When cesium cobalt gallium oxide (Cs2CoGaO4) in P1 is calculated with r2SCAN+rVV10, the net magnetic moment μ is 0.00 Bohr magnetons per atom. When intermetallic Ba4Hg5In3 in Pm is calculated with r2SCAN meta-GGA, the theoretical band gap Eg is 0.00 eV. When MnTiO3 in R3c is calculated with r2SCAN+U, the maximum altermagnetic spin splitting is 0.08 eV and the energy of the lowest non-altermagnetic order relative to the lowest altermagnetic order is 1.1 meV per magnetic atom. We ran r2SCAN, harmonic on lutetium tantalum oxide (Lu3TaO7) in P-1 and found that its lowest zone-centre optical mode frequency calculated with r2SCAN (negative if imaginary) is 56 1/cm, its largest vibrational wavenumber at the Brillouin-zone centre (r2SCAN, LO shift omitted) is 915 1/cm, its minimum r2SCAN phonon frequency at cell-doubling zone-boundary points (negative if imaginary) is -45 1/cm, its frequency of the most unstable phonon mode from r2SCAN (negative, or 0 if all modes are stable) is -45 1/cm and its ω_max (r2SCAN) is 915 1/cm. When neodymium nickel silicide (NdNi2Si2) in I4/mmm is calculated with r2SCAN meta-GGA (remark: 4f moments left out), the net magnetic moment μ is 0.00 Bohr magnetons per atom. We ran r2SCAN meta-GGA on nickel platinum fluoride (NiPtF6) in R-3 and found that its volume per atom is 11.9 Å^3/atom. In experiments on it, the volume is 12.00 Å³/atom (diffraction). When TiFe5 in F-43m is calculated with DFT (PBE), the crystallographic density Dx is 7.27 g/cm³, the energy above the lowest-energy combination of other phases is 23 meV per atom, the cohesive energy of the solid is 5.10 eV/atom and the Fermi-level density of states is 0.84 per eV per atom. When wurtzite ZnSe in P63mc is calculated with the Wannier-Mott model (on r2SCAN's masses and permittivity), the theoretical exciton binding energy Eb accounted for in the optical band gap is 0.03 eV. We ran r2SCAN+rVV10 on ThCl2F2 in P2/c and found that its volume per atom is 19.9 Å^3/atom. We ran r2SCAN+rVV10 on mercury gold sulfide (Hg3Au2S4) in C222 and found that its volume per atom is 24.6 Å^3/atom. We ran r2SCANh on manganese vanadium fluoride (MnVF6) in R-3 and found that its volume per atom is 13.2 Å^3/atom. We ran r2SCAN linear response, mean field on CoFeF6 in P4/mmm and found that its mean-field Néel temperature T_N from linear-response theory is 782 K.